DFT results

Crystal & Space group & System & observed & Functional & Remark & Result \\
\hline
Ca$_2$MgCdSi$_4$O$_{12}$ & No. 5 & - & - & DFT-LDA & - & CBM effective mass 0.44 m0 \\
zinc-blende CdTe & F-43m & (110) surface, 9.2 Å film & bulk CdTe (zincblende, F-43m): band gap 1.43 eV (298 K) & HSE06@PBE & - & calculated minimum direct energy gap 2.154 eV \\
rhombohedral aluminum carbide & - & neutral Al vacancy (site 1 of 2), 28-atom simulation cell & - & revPBE & - & largest local magnetic moment (spin contribution) 0.091 μ_B \\
Li2AgAlN2 & Pmn21 & - & - & PET-OMat-S (machine-learned potential) & - & average volume per atom 11 Å3/atom \\
YSi$_2$TaO$_8$ & No. 82 & neutral Si vacancy (site 1 of 2), 24-atom host supercell, chemical potentials taken from the elemental phases & - & SevenNet-l3i5 (machine-learned potential) & - & defect formation energy 13.0 eV \\
HfSiO$_4$ (hafnium silicate) & No. 109 & - & - & DFT (PBEsol) & - & Γ-point frequency of the computational cell's topmost phonon branch 884.0 1/cm \\
Ti2Zr3Al & R32 & neutral Ti-on-Zr antisite, 24-atom cell & - & DFT (PBE) & - & DOS near E$_F$ (about ±0.4 eV) 1.193 states/eV per atom \\
(11$\bar{2}$0) GaAlAs$_2$ surface & No. 160 & 6.0 Å thick & - & BLYP & doubtful: it includes the strain energy of another functional's geometry & surface energy σ 0.6 J/m^2 \\
TiTa$_2$NbO$_8$ & No. 44 & - & - & DFT (PBEsol) & - & average volume per atom 11 Å3/atom \\
(100) BaPtSi$_3$ surface & No. 107 & 8.8 Å thick & - & RPBE & doubtful & DOS near E$_F$ (about ±0.2 eV) 0.375 states/eV per atom \\
Pb3SeTe2 & I4/mmm & (110) surface, 12.7 Å film & - & LAK & - & IP 4.6 eV \\
IrPtSi$_2$ & No. 31 & - & - & DFT (PBE) & - & DOS near E$_F$ (about ±0.4 eV) 0.146 states/eV per atom \\
Sb2Se3 & Pnma & sheet, 1 layer & - & PET-OMat-S+D3(BJ) (machine-learned potential) & - & energy of cleavage 0.5 J/m^2 \\
Al5PAs4 & I-4 & - & - & SevenNet-0 (machine-learned potential) & - & lowest zone-centre optic mode frequency (negative when imaginary) 117.1 1/cm \\
ZrRuP & P31m & Au substituting for Ru, 1 in 9 & - & AM05 & - & DOS near E$_F$ (about ±0.4 eV) 0.530 states/eV per atom \\
(100) PbSbO$_2$Br surface & No. 107 & 7.9 Å thick & bulk PbSbO2Br (alloy, I4/mmm): band gap 2.67 eV (UV/Vis diffuse reflectance) & RPBE & - & calculated minimum direct energy gap 1.961 eV \\
Mo$_2$SSe$_3$ & No. 187 & neutral Se on the Mo site (site 2 of 3), 36-atom host supercell, chemical potentials taken from the elemental phases & - & r²SCAN+D3(BJ) & - & defect formation energy 5.5 eV \\
sphalerite-type cadmium selenide & - & - & CdSe (F-43m): Young's modulus 53 GPa (film, on GaSb (211)B substrate, nanoindentation); CdSe (P63mc): shear modulus 15 GPa (polycrystal, 298 K), Poisson's ratio 0.37 & WC & - & polycrystalline shear modulus in the Voigt-Reuss-Hill approximation 14.66 GPa; VRH Young's modulus 40.37 GPa; elastic constant C$_{11}$ 66.00 GPa; elastic constant C$_{12}$ 48.64 GPa; elastic constant C$_{44}$ 20.84 GPa; ν (Hill average) 0.376 \\
r-boron nitride & No. 160 & isolated sheet, 1-layer & - & rev-vdW-DF2 & - & IP 6.0 eV \\
Hf$_3$TiAuZn & No. 8 & - & - & optB88-vdW & - & DOS near E$_F$ (about ±0.4 eV) 0.645 states/eV per atom \\
GaAlN$_2$ & No. 8 & neutral Al vacancy (site 1 of 3), 36-atom simulation cell & - & PBE0@PBE & - & calculated largest E$_g$ near the Fermi energy 1.844 eV; calculated gap between the highest occupied and lowest unoccupied levels 1.107 eV; total magnetic moment per cell 3 μ_B; largest local magnetic moment (spin contribution) 0.234 μ_B \\
KAlF$_4$ (potassium tetrafluoroaluminate) & - & (100) surface slab, thickness t ≈ 7 Å (ordered-cell indices), Br substitution at the outermost F sites & - & PBE+D4 & - & electron affinity 2.6 eV \\
Zn$_2$Ge$_2$AsP$_3$ & No. 5 & - & - & DFT (PBE) & - & density 4.347 g/cc; mean nearest-neighbour (NN) spacing 2.379 Å; unit-cell edge length a 12.28 Å; b lattice parameter 5.549 Å; c-axis length 5.571 Å; lattice angle β of the conventional cell 116.7 deg \\
Ge3Si3N8 & Pm & Ga substituting for Si (site 2 of 3), 1 in 6 & - & DFT (r2SCAN) & - & largest local magnetic moment (spin contribution) 0.196 μ_B \\